Computed values

## WS2 [#187]
r2SCAN+rVV10 results
atomic volume: 20 Å^3/atom
experiment: WS2 (R3m): volume 17.74 Å³/atom (diffraction)

## Sc2InN3 [#193]
r2SCAN results
atomic volume: 12 Å^3/atom

## ScCr2As2 [P-3m1]
r2SCAN+rVV10 results
atomic volume: 18 Å^3/atom

## GdZrO4 [#2]
r2SCAN results
atomic volume: 12 Å^3/atom

## Mn3Ti8N12 [#12]
PBEsol results
atomic volume: 9 Å^3/atom

## CoInO3 [#186]
r2SCAN+U results
atomic volume: 11 Å^3/atom

## LiCu4AlO8 [#216]
r2SCAN+U results
atomic volume: 10 Å^3/atom

## Cu3ScO3 [C2221]
r2SCAN results
atomic volume: 12 Å^3/atom

## ordered InAs0.2P0.8 [#82]
r2SCAN+rVV10 results
atomic volume: 26 Å^3/atom

## HfTe2Se3 [Cmcm]
r2SCAN+rVV10 results
atomic volume: 29 Å^3/atom

## YFe2IrB2 [#166]
r2SCAN results
atomic volume: 12 Å^3/atom

## LuMnB2 [#62]
r2SCAN results
atomic volume: 12 Å^3/atom

## HfGe4Bi5 [#6]
r2SCAN+rVV10 results
atomic volume: 28 Å^3/atom

## Fe2Te3 [C2/m]
r2SCAN+rVV10 results
atomic volume: 23 Å^3/atom

## TbCr3Te3 [#164]
r2SCAN results
atomic volume: 25 Å^3/atom

## CuOsO3 [#98]
r2SCAN+U results
atomic volume: 13 Å^3/atom

## Mg7Ni2Mn7O16 [#111]
r2SCAN+U results
atomic volume: 10 Å^3/atom

## ScVWO7 [#14]
r2SCAN results
atomic volume: 13 Å^3/atom

## Sr2Bi3RuO12 [#2]
r2SCAN results
atomic volume: 14 Å^3/atom

## Ba4CuInBi4 [#4]
r2SCAN results
atomic volume: 39 Å^3/atom

## ZrB8 [#8]
r2SCAN results
atomic volume: 8 Å^3/atom

## FeCo5Ga6 [Immm]
r2SCAN results
atomic volume: 12 Å^3/atom

## CoGeMoSe6 [#156]
r2SCAN+rVV10 results
atomic volume: 20 Å^3/atom

## Zn3O2(CO3) [Cm], no spin
r2SCAN+rVV10 results
atomic volume: 10 Å^3/atom

## spinel ZnCr2S4 [#227]
r2SCAN results
atomic volume: 18 Å^3/atom
experiment: volume 17.78 Å³/atom (diffraction)

## 1T-TiSe2 [P-3m1]
r2SCAN+D4 results
atomic volume: 22 Å^3/atom
experiment: volume 21.60 Å³/atom (diffraction)

## Cu2TiO4 [#14]
r2SCAN results
atomic volume: 11 Å^3/atom

## NaRaP [P63/mmc]
r2SCAN results
atomic volume: 31 Å^3/atom

## Zr2CuSi [#11]
r2SCAN results
atomic volume: 18 Å^3/atom

## GeSb2Po2Se2 [#166]
r2SCAN+D4 results
atomic volume: 29 Å^3/atom

## Fe5Ru3O15 [#182]
r2SCAN+U results
atomic volume: 10 Å^3/atom

## MoSi3 [#11]
r2SCAN results
atomic volume: 15 Å^3/atom